Simulation summary

BaSiP$_{2}$O$_{8}$ [C2/m] was studied in mBJ, where its theoretical minimum vertical band gap equals 8.208 eV.
TiPt3S4Se4 [P3m1] (at 1 GPa) was studied in GFN1-xTB (tight binding) (remark: doubtful: it relaxed to a cell whose proportions differ from the given one's by over 8%), where its electronic DOS in a window of about ±0.4 eV centered on the Fermi energy equals 0.868 states/eV per atom.
Mg$_{2}$CuInSe$_{4}$ [P1] (ordered, space group P1, 54% unlike pairs) was studied in PBEsol, where its formation energy equals -0.77 eV per atom.
HfTiNb$_{2}$Se$_{2}$Te$_{6}$ [P1] was studied in HISS, where its theoretical VBM–CBM gap equals 0.00 eV.
MgAl$_{2}$O$_{4}$ [R3m] (-3.6% axial strain in the [11$\bar{2}$0] direction) was studied in GW (G₀W₀@r2SCAN), where its theoretical VBM–CBM gap equals 7.62 eV.
Ti$_{2}$NbCu$_{12}$ [I4/m] was studied in r2SCAN+SOC, where its electronic DOS in a window of about ±0.4 eV centered on the Fermi energy equals 0.543 states/eV per atom.
vacancy-ordered double perovskite PtCs2Cl6 was studied in PBEsol, where its volume per atom equals 29.4 A^3/atom. In experiments on it, the volume is 29.41 Å³/atom (diffraction).
C$_{18}$H$_{10}$F$_{3}$NO$_{6}$S$_{4}$ [P$\bar{1}$] (at p = 3 GPa) was studied in r2SCAN+D3(BJ), where its volume per atom equals 9.9 A^3/atom. In experiments on C18H10F3NO6S4 (P-1) at ambient pressure, the volume is 11.74 Å³/atom (300 K, diffraction).
LuAg$_{4}$ [I4/m] was studied in r2SCAN+rVV10, where its electronic DOS in a window of about ±0.2 eV centered on the Fermi energy equals 0.300 states/eV per atom.
Within LDA, TiMnCo$_{4}$Pb$_{2}$ [P4/nmm] is found to have a net magnetization of 0.87 μ_B/atom.
Pt$_{4}$ZrSTe$_{9}$ [Cm] (same cell size and shape as Hf$_{4}$ZrSTe$_{9}$) was studied in HSE06, where its theoretical VBM–CBM gap equals 0.00 eV.
Within AM05, cubic KNbO$_{3}$ is found to have a median optical transition energy E$_{med}$ of 4.584 eV.